Simulation summary

We ran Hartree-Fock on Mg4P6As12S (space group I-43m) and found that its volume is 27.2 Å³ per atom.

We ran PET-OMAD-S (machine-learned potential) on Al2PSb (space group R3m) (at a pressure of 4 GPa) and found that its volume is 23.1 Å³ per atom.

We ran r2SCAN-L on Hf2TiB6 (space group P6/mmm) and found that its volume is 9.5 Å³ per atom.

When AlZn2Ni3 (space group Cmmm) is calculated with hybrid DFT (HSE06), the volume is 11.8 Å³ per atom.

When ScInNb2S8 (space group P2) is calculated with DFT (r2SCAN), the volume is 21.5 Å³ per atom.

When TaW3 (space group P4/mmm) is calculated with EAM (force field), the volume is 16.3 Å³ per atom.

When AlTlZnSe3Te (space group P1) ((001)-plane biaxial strain: -0.5%) is calculated with DFT-PBEsol, the volume is 26.8 Å³ per atom.

We ran DFT (r2SCAN) on SnPt2Ca2 (space group Immm) and found that its volume is 22.6 Å³ per atom.

When AlInAsBi (space group Pmm2) is calculated with DFT-PBEsol, the volume is 29.8 Å³ per atom.

We ran PET-MAD-S 1.6 (machine-learned potential) on InIrFeHf (space group F-43m) ((110)-plane biaxial strain: +1.2%) and found that its volume is 16.1 Å³ per atom.

Experimentally, Ag3AsS4 (Pmn21) has a volume of 22.33 Å³/atom (diffraction). When Ag3AsS4 (space group I-42m) is calculated with r2SCAN+D4+SOC, the volume is 22.4 Å³ per atom.

We ran DFT (r2SCAN) on TaWSi2 (space group P-6m2) and found that its volume is 15.4 Å³ per atom.